a (11-20)-oriented Ti4AuZnC2 surface (space group P-6m2) (7.6 Å thick film) was studied in DFT-LDA (remark: doubtful: it includes the strain energy of another functional's geometry), where its surface energy equals 2.49 J/m2.
κ-Zr9Mo4O3 was studied in GGA-PBEsol, where its formation energy equals -1.15 eV/atom.
Within r²SCAN, Nb2Pt (space group I4/mcm) is found to have a density of states within about 0.2 eV of the Fermi level of 0.884 states/eV per atom.
Indium on the aluminum site (In_Al) in Mg3Pt3Al2 (space group P6_3/mcm) (sublattice concentration 1/8) was studied in GGA-PBEsol, where its density of states within about 0.4 eV of the Fermi level equals 0.369 states/eV per atom.
Within GGA-PBEsol, Cu2Co2Cl6IBr (space group P1) is found to have a magnetic moment of 0.66 μB/atom.
A neutral C interstitial in Ta4Cr9 (space group R-3m) (52-atom cell, Cr-rich) was studied in r²SCAN, where its formation energy equals 0.18 eV.
Within GGA-PBEsol, Zr6C5 (space group C2/m) is found to have a lowest optical phonon at the zone centre (negative if imaginary) of 185.1 cm⁻¹.
Experiment gives bulk HgS (trigonal) a band gap of 2.0 eV (approximate value). Within r²SCAN, the (100) surface of HgS (space group P42/mnm) (14.3 Å film) is found to have a computed band gap of 0.54 eV.
Experimentally, IrSn4 (I41/acd) has a volume of 22.66 Å³/atom (diffraction). IrSn4 (space group P4/nbm) was studied in LAK, where its volume equals 24.4 Å³/atom.
Within r2SCAN+rVV10, SrMgPd2 (space group R-3m) (remark: doubtful: it includes the strain energy of another functional's geometry) is found to have a formation energy of -0.57 eV/atom.
Li substituting for Ag in AgCu5Zn4 (space group P4/mmm) (1 in 4) was studied in r²SCAN, where its density of states within about 0.4 eV of the Fermi level equals 0.256 states/eV per atom.
Silicon on the arsenic site (Si_As) (site 2 of 4) in Mn4As6S3 (space group R3m) (sublattice concentration 1/12) was studied in r²SCAN, where its lattice constant a equals 6.756 Å, its lattice constant c equals 16.46 Å, its mean distance from the doped site to its 4 nearest neighbours equals 2.339 Å and its change in volume per atom equals -1.093 %.